DFT results

Compound; Symmetry; System; Method; Remark; Theoretical Eg [eV]; experiment
SnSSe; P2/m; +2% uniaxial strain along [001]; PBE+D3(BJ); -; 0.61; SnSSe (alloy, P-3m1): band gap = 1.59 eV (nanostructure, diffuse reflectance)
KLaTi2O6; Fm-3m; -; hybrid DFT (HSE06); -; 3.23; -
HfSi4C5; I-4; -; HSE06@PBE; -; 2.58; -
smithsonite (ZnCO3); R-3c; -3% biaxial strain in the (10-10) plane, other dimensions held; HSE06@PBE; -; 5.83; -
Hg3S2Te; C2; C2 order with 27% unlike pairs; r²SCAN+D3(BJ); -; 0.86; -
Sn3Si5; Amm2; -; DFT (LDA); -; 0.00; -
Ga3P2As; I-4m2; on the lattice of In3P2As; DFT-PBEsol; -; 0.00; -
BiTaAs2Cl2; P-6m2; -; DFT (LDA); -; 0.00; -
In2Hf2O7; C2/m; on the lattice of In2Ge2O7; HSE06@PBE; -; 3.83; -
Mo2SSe2Te; No. 156; +6.75% [11-20]/[0001] shear strain; hybrid DFT (HSE06); -; 0.78; -
vacancy-ordered double perovskite Cs2TeCl6; Fm-3m; -; hybrid DFT (HSE06); -; 3.44; optical gap = 2.51 eV (powder, optical absorption edge)
low kalsilite (KAlSiO4); -; -2% equibiaxial strain in (0001); HSE06@PBE; -; 6.48; -
Mg2TiSiO6; No. 146; pressure: 3 GPa; r²SCAN0; -; 6.21; -
cubic PZO; -; input space group Pmmm, No. 47; HSE06@PBE; -; 3.48; -
Zn4S2SeTe; No. 156; -; hybrid DFT (HSE06); -; 1.28; -
tetragonal PTO; No. 99; -; GW (G₀W₀@PBE); doubtful: the step to a band edge, which was taken from another method's bands, may not hold here; 3.79; -